When CoV2O6 (P-1) is measured, the volume is 11.04 Å³/atom (diffraction). We ran r²SCAN+U on gamma-cobalt metavanadate (P-1) and found that its cell volume per atom is 11 Å³/atom. We ran r²SCAN+rVV10 on Cs3As2Cl9 (P-3m1) and found that its cell volume per atom is 29 Å³/atom. As measured, GePtZr (Pnma) has a volume of 16.91 Å³/atom (295 K, diffraction). When GePtZr (F-43m) is calculated with r2SCAN meta-GGA, the cell volume per atom is 20 Å³/atom. Experimentally, B2V3 (P4/mbm) has a volume of 10.02 Å³/atom (diffraction). When B2V3 (P4/mbm) is calculated with r2SCAN meta-GGA, the cell volume per atom is 10 Å³/atom. When TbAg(C2O4)(SO4)·H2O (C2/m) is calculated with r²SCAN+rVV10, the cell volume per atom is 12 Å³/atom. When Ba2Cu2O5 (Pna2_1) is calculated with r2SCAN meta-GGA, the cell volume per atom is 17 Å³/atom. Experimentally, LaOCl (P4/nmm) has a volume of 19.47 Å³/atom (293 K, diffraction). We ran r2SCAN meta-GGA on tetragonal lanthanum oxychloride and found that its cell volume per atom is 20 Å³/atom. We ran r2SCAN meta-GGA on Mg2HfO4 (Fd-3m) and found that its cell volume per atom is 11 Å³/atom. Experimentally, Ca2CoO6W (P21/c) has a volume of 11.67 Å³/atom (diffraction). When Ca2CoO6W (P2_1/c) is calculated with r²SCAN+U, the cell volume per atom is 12 Å³/atom. When Zn2TaN3 (Cmc21) is calculated with r2SCAN meta-GGA, the cell volume per atom is 13 Å³/atom. We ran r2SCAN meta-GGA on Zn2BeO3 (Imm2) and found that its cell volume per atom is 10 Å³/atom. When Ba4Cu3O9Sc (Pm-3n) is calculated with r2SCAN meta-GGA, the cell volume per atom is 15 Å³/atom.